{"formula": "SnNbO₃F", "sg": "Pna2₁, No. 33", "xc": "HSE", "formation energy [eV/atom]": -2.36}
{"formula": "CdSn₂As₂", "sg": "I4₁/amd, No. 141", "xc": "r2SCAN+rVV10", "density [g/cm³]": 5.61, "energy above competing phases [meV/atom]": 58, "cohesive energy [eV/atom]": 2.96, "states at Fermi level [per eV per atom]": 0.21}
{"formula": "FeB2", "sg": "Pmmn", "case": "compare: mixture", "xc": "LDA against the same mixture relaxed again", "energy in LDA above the mixture of its competing phases [meV per atom]": -48}
{"formula": "copper aluminate", "sg": "P4₂/mcm, No. 132", "xc": "r2SCAN+U", "largest atomic moment [μB]": 0.70, "magnetisation [T]": 0.00, "lead of parallel spins over the best other order [meV per magnetic atom]": -10}
{"formula": "YNiTiS₅", "sg": "P4/nmm, No. 129", "xc": "r2SCAN+rVV10", "volume [Å³/atom]": 18.9}
{"formula": "Sr₂NiO₃", "sg": "Immm, No. 71", "xc": "r2SCAN+U", "formation energy [eV/atom]": -2.40}
{"formula": "Ag2Nb2S5", "sg": "Cmcm", "xc": "r2SCAN+rVV10", "formation energy [eV/atom]": -0.73}
{"formula": "(111)-oriented antifluorite magnesium germanide surface", "sg": "Fm-3m, No. 225", "xc": "r²SCAN", "surface energy [J/m2]": 0.65}
{"formula": "AcNi₂Ge", "sg": "R-3m, No. 166", "xc": "linear response in r2SCAN", "electron-phonon coupling λ in r2SCAN": 0.34}
{"formula": "CaTi₅Ag", "sg": "P2₁/m, No. 11", "xc": "r²SCAN", "density [g/cm³]": 4.56, "energy above competing phases [meV/atom]": 91, "cohesive energy [eV/atom]": 4.05, "states at Fermi level [per eV per atom]": 0.73}
{"formula": "Mn₂BeSi₃", "sg": "P4mm, No. 99", "xc": "r²SCAN", "magnetic moment [μB/atom]": 0.00}
{"formula": "NbMnSi", "sg": "Pnma, No. 62", "xc": "r²SCAN", "volume [Å³/atom]": 14.1, "measured": "NbMnSi (P-62m): volume 14.07 Å³/atom (diffraction)"}
{"formula": "TlAgS", "sg": "Pnma", "xc": "r²SCAN", "magnetic moment [μB/atom]": 0.00}
{"formula": "YNiCoO₄", "sg": "I-4m2, No. 119", "xc": "r2SCAN+U", "formation energy [eV/atom]": -1.98}
{"formula": "ordered Mg₀.₄Cd₀.₆S", "sg": "C2/m, No. 12", "xc": "r2SCAN+rVV10", "density [g/cm³]": 4.75, "energy above competing phases [meV/atom]": 43, "cohesive energy [eV/atom]": 3.41}
{"formula": "barium trisulfide", "sg": "P-42₁m, No. 113", "xc": "HSEsol", "volume [Å³/atom]": 23.9, "measured": "BaS3 (P21212): volume 24.16 Å³/atom (diffraction)"}
{"formula": "Be₂GaAl₅Si₂N₁₀", "sg": "P2₁, No. 4", "xc": "r²SCAN", "calculated band gap [eV]": 5.17}
{"formula": "ordered Hg₀.₅Zn₀.₅As₂", "sg": "C2, No. 5", "xc": "r²SCAN", "density [g/cm³]": 6.48, "energy above competing phases [meV/atom]": 49, "cohesive energy [eV/atom]": 2.30}
{"formula": "Ac₂FeAlO₆", "sg": "P4/mbm, No. 127", "xc": "r2SCAN+U", "remark": "the crystal is unstable", "energy to give off O2 [eV per molecule]": 6.58}
{"formula": "K3Ta2TcO8F", "sg": "Cmmm", "xc": "r²SCAN", "volume [Å³/atom]": 12.7}
{"formula": "NbRh3", "sg": "Pm-3m", "xc": "r²SCAN", "bulk modulus [GPa]": 274}
{"formula": "MgWN₂", "sg": "P2₁/m, No. 11", "xc": "HSE", "calculated band gap [eV]": 0.00}
{"formula": "La₂ZnZrO₆", "sg": "P2₁/c, No. 14", "xc": "r2SCAN+rVV10", "calculated band gap [eV]": 4.29}
{"formula": "ScGa₂CrSe₆", "sg": "R-3m, No. 166", "xc": "r2SCAN+rVV10", "magnetic moment [μB/atom]": 0.27}